Compound  Space group  System  Theory  Remark  Result  experiment
hexagonal W2V3C5  P-6m2  -  LDA  -  near-Fermi-level density of states (DOS, window half-width ≈ 0.2 eV) 0.686 states/eV per atom  -
TaNi5  F-43m  +2.4% uniaxial strain along [111], other dimensions held  r2SCAN+rVV10  -  near-Fermi-level density of states (DOS, window half-width ≈ 0.2 eV) 0.729 states/eV per atom  -
CaSnSi2O7  C2  -  PBEsol  doubtful  orientationally averaged effective hole mass (harmonic average) 2.803 m₀  -
rhombohedral ZrTi2N3  R32  -  PBEsol  -  near-Fermi-level density of states (DOS, window half-width ≈ 0.4 eV) 0.339 states/eV per atom; arithmetic mean of the Voigt and Reuss shear moduli 152.9 GPa; aggregate Young's modulus Y (VRH) 387.9 GPa; C11 531.4 GPa; C12 162.5 GPa; C13 128.3 GPa  -
monoclinic NaY2AgSe4  P2/m  under an applied pressure of 4 GPa  PET-OMAD-S+D3(BJ) (machine-learned potential)  -  V/N 21.4 Å³/atom  -
tetragonal ScSi2TaO8  I-4m2  -  PET-OMAD-S (machine-learned potential)  -  C44 107.3 GPa; Voigt-Reuss-Hill Poisson ratio ν_VRH 0.292; polycrystalline longitudinal sound velocity 8.167 km s⁻¹; vt (polycrystal) 4.429 km s⁻¹; ΘD (elastic) 674.8 K  -
TiSiO4  P2/c  -  PBEsol  -  ΘD (elastic) 882.9 K  -
orthorhombic TiCuB  Cmcm  -  MACE-MPA-0 (machine-learned potential)  without LO-TO splitting  highest-frequency Γ mode without LO–TO splitting 722 cm-1  -
CsRb3Se2  P-4m2  on the lattice of CsRb3S2  HSE06  -  computed direct band gap 2.840 eV  -
tetragonal CsKH2I4  I422  -  DD-RSH-CAM  -  computed energy gap 5.96 eV  -
D022 VNi3  I4/mmm  under uniaxial strain of +0.8% in the [001] direction  BLYP  -  near-Fermi-level density of states (DOS, window half-width ≈ 0.2 eV) 0.772 states/eV per atom; average Fermi velocity 2.525 10⁵ m/s; total energy per atom referenced to zero strain 0.425 meV per atom; uniaxial stress (tension positive) 1.388 GPa  -
triclinic Rb2As2Cl3F5  P1  -  WC  doubtful  orientationally averaged effective hole mass (harmonic average) 6.041 m₀  -
monoclinic NaLiZnSiSe4  Pc  -  LDA  doubtful: it includes the strain energy of another functional's geometry  formation energy -0.77 eV/atom  -
monoclinic Pd2Te2IBr3  Pm  -  PBEsol  doubtful: it includes the strain energy of another functional's geometry  mixing energy relative to PdTeI2 and PdTeBr2 in the P21/m structure 7.236 meV per atom  -
trigonal MgZn2O3  P31m  -  PBEsol  -  lowest zone-center optical phonon frequency (negative if imaginary) 107.1 cm-1; directionally averaged lattice thermal conductivity κL at 300 K 26.14 W/m·K; in-plane (⊥ c) lattice thermal conductivity at 300 K 25.17 W/m·K; c-axis component of the lattice thermal conductivity tensor at 300 K 28.09 W/m·K; average lattice thermal conductivity of the isotopically pure crystal at 300 K 27.96 W/m·K  -
Li2TlCl3  Immm  -  HSE06  -  computed direct band gap 4.958 eV  -
cubic Ag3SbO4  P-43n  under uniaxial strain of -1% in the [110] direction  HSE06  -  total energy per atom referenced to zero strain 0.116 meV per atom; uniaxial stress (tension positive) -0.287 GPa  -
monoclinic WP2  C2/m  +3% (100) biaxial strain  rMS-RPBEl  -  near-Fermi-level density of states (DOS, window half-width ≈ 0.2 eV) 0.271 states/eV per atom; total energy per atom referenced to zero strain 30.45 meV per atom; mean in-plane normal stress in the tension-positive convention 10.70 GPa  -
tetragonal Nb2Ti2GeSi  P4mm  -  optB86b-vdW  -  formation energy -0.57 eV/atom  -
hexagonal KAlO2  P63/mmc  -  LDA  -  formation energy -2.71 eV/atom  KAlO2 (Pbca): formation enthalpy -1141 kJ/mol (298 K)
orthorhombic CuSiO3  Pmma  under uniaxial strain of -1.5% in the [010] direction  PET-OMat-S+D3(BJ) (machine-learned potential)  not the ground state  V/N 11.5 Å³/atom  unstrained CuSiO3 (R-3): volume 15.50 Å³/atom (diffraction)
Y2Rh2In  Immm  -  r2SCAN  -  V/N 21.3 Å³/atom  -
monoclinic Y2Sc2SeS3  Pm  -  r2SCAN  -  near-Fermi-level density of states (DOS, window half-width ≈ 0.4 eV) 0.405 states/eV per atom; maximum zone-centre vibrational frequency of the computational cell 329.1 cm-1; mixing energy relative to YScSe2 and YScS2 in the R3m structure 30.49 meV per atom  -
GaAl2N3  P3m1  +1% biaxial strain in the (0001) plane  PET-OMat-S (machine-learned potential)  -  directionally averaged lattice thermal conductivity κL at 300 K 107.6 W/m·K; in-plane (⊥ c) lattice thermal conductivity at 300 K 126.9 W/m·K; c-axis component of the lattice thermal conductivity tensor at 300 K 68.94 W/m·K; average lattice thermal conductivity of the isotopically pure crystal at 300 K 113.0 W/m·K  -